Calculated properties

Calculations on an In dopant on a Ti site in titanium nitride fluoride (I4_1md) (sublattice concentration 1/10) with GGA-PBEsol yield an a of 3.893 Å, a c-axis length of 9.981 Å, an average bond length at the dopant site (5 nearest neighbors) of 2.128 Å and a relative change in volume per atom of 2.809 %.
With PBE+D3(BJ), we obtain for a Br dopant on a Te site in ordered GaTe0.25Se0.25S0.5 (P3m1) (sublattice concentration 1/4) an a of 3.770 Å, a c-axis length of 15.76 Å, an average bond length at the dopant site (3 nearest neighbors) of 2.624 Å and a relative change in volume per atom of -0.518 %.
With GGA-PBE, we obtain for an Al dopant on a Ge site (site 7 of 9) in Ge3C (Cm) (Al doping level: 3.7%) an a of 12.14 Å, a length of lattice vector b of 3.591 Å, a c-axis length of 10.68 Å, a mean distance between the dopant and the closest atom of 1.986 Å and a relative change in volume per atom of -0.654 %.
When Si2N2O (Cmc21) is measured, a = 8.871, b = 5.491, c = 4.85 Å (diffraction, on the paper's own axes) and the density is 2.81 g/cm³ (orthorhombic, theoretical density). Calculations on sinoite (disilicon dinitride oxide) with GGA-PBE yield an a of 8.966 Å, a length of lattice vector b of 5.549 Å, a c-axis length of 4.898 Å, a theoretical density of 2.731 g/cm3, a ⟨dNN⟩ of 1.678 Å and a mean nearest-neighbour (NN) distance of silicon for a coordination number of 4 of 1.714 Å.
With GGA-PBE, we obtain for a sheet of CuTe2Cl an a of 5.260 Å, a length of lattice vector b of 8.169 Å, a ⟨dNN⟩ of 2.451 Å, a thickness between the outermost atoms of 2.765 Å and a mean nearest-neighbour (NN) distance of chlorine for a coordination number of 2 of 2.332 Å.
With rev-vdW-DF2, we obtain for a Bi dopant on a Mo site (next to 6 Se) in ordered W0.5Mo0.5Se1.5Te0.5 (P3m1) (sublattice concentration 1/6) an a of 3.427 Å, a c-axis length of 26.43 Å, an average bond length at the dopant site (6 nearest neighbors) of 2.850 Å and a relative change in volume per atom of 3.345 %.
With GGA-PBEsol, we obtain for magnesium metagermanate (C2/m) an a of 11.06 Å, a length of lattice vector b of 2.949 Å and a c-axis length of 6.463 Å.
With DFT-LDA, we obtain for a B dopant on a C site (site 3 of 5) in ordered Sn0.2Si0.8C (P3m1) (sublattice concentration 1/20) an a of 3.166 Å, a c-axis length of 13.08 Å, an average bond length at the dopant site (4 nearest neighbors) of 1.951 Å and a relative change in volume per atom of 0.985 %.
With GGA-PBE, we obtain for ordered Ba0.5Sr0.5In2As2 (P-3m1) an a of 4.346 Å and a c-axis length of 18.57 Å.
Calculations on an In dopant on a Mo site in 2H-moly disulfide (doped at 1 in 8, biaxially strained by +1% in the (0001) plane) with PBE+D3(BJ) yield an a of 3.179 Å, a c-axis length of 11.99 Å, an average bond length at the dopant site (6 nearest neighbors) of 2.535 Å and a relative change in volume per atom of -0.327 %.
With PBE+D3(BJ), we obtain for an I dopant on a Te site (site 3 of 4) in Nb3VSe4Te4 (P3m1) (I doping level: 8.33%) an a of 3.507 Å, a c-axis length of 25.34 Å, an average bond length at the dopant site (3 nearest neighbors) of 2.787 Å and a relative change in volume per atom of 0.441 %.
Calculations on Ga2Se2Te (R-3m) with rev-vdW-DF2 yield an a of 3.806 Å, a c-axis length of 28.44 Å, a theoretical density of 5.934 g/cm3, a ⟨dNN⟩ of 2.616 Å and an avg. interlayer spacing of 9.481 Å.
Calculations on P substituting for N in HfWN2 (P-6m2) (1 in 18) with GGA-PBE yield an a of 3.087 Å, a c-axis length of 5.506 Å, an average bond length at the dopant site (7 nearest neighbors) of 2.515 Å and a relative change in volume per atom of 4.580 %.
With GGA-PBEsol, we obtain for Hf3Si3N8 (R3) an a of 9.150 Å, a c-axis length of 6.675 Å, a theoretical density of 7.532 g/cm3, a ⟨dNN⟩ of 1.803 Å and a mean nearest-neighbour (NN) distance of hafnium for a coordination number of 4 of 2.083 Å.
Calculations on a Zr dopant on a Hf site (6-fold site) in Hf3Si2 (P4/mbm) (Zr doping level: 8.33%) with r2SCAN meta-GGA yield an a of 6.996 Å, a c-axis length of 3.669 Å, an average bond length at the dopant site (6 nearest neighbors) of 2.780 Å and a relative change in volume per atom of 0.391 %.
With GGA-PBE, we obtain for a F dopant on an O site (site 6 of 6) in Pb3ZrTi2O9 (P4mm) (sublattice concentration 1/18) an a of 4.014 Å, a c-axis length of 12.90 Å, a mean distance between the dopant and the closest atom of 2.012 Å and a relative change in volume per atom of -4.143 %.